rVV10 run on PtNi₄ (R3̄m), -1% equibiaxial strain in (0001) finished: near-Fermi-level density of states (DOS, window half-width ≈ 0.2 eV) = 1.602 states/eV per atom, spin polarisation in the vicinity of the Fermi level = -76.64 %, largest atomic spin magnetic moment = 0.738 Bohr magnetons
DFT (PBEsol) run on L10 FePd (P4/mmm) finished: near-Fermi-level density of states (DOS, window half-width ≈ 0.2 eV) = 0.632 states/eV per atom, average Fermi velocity = 4.689 10⁵ m/s, spin polarisation in the vicinity of the Fermi level = -57.60 %, largest atomic spin magnetic moment = 2.869 Bohr magnetons; vs experimental value: ordered moment = 3.01 μB (for Fe, extrapolated from room temperature to 0 K, by neutron diffraction)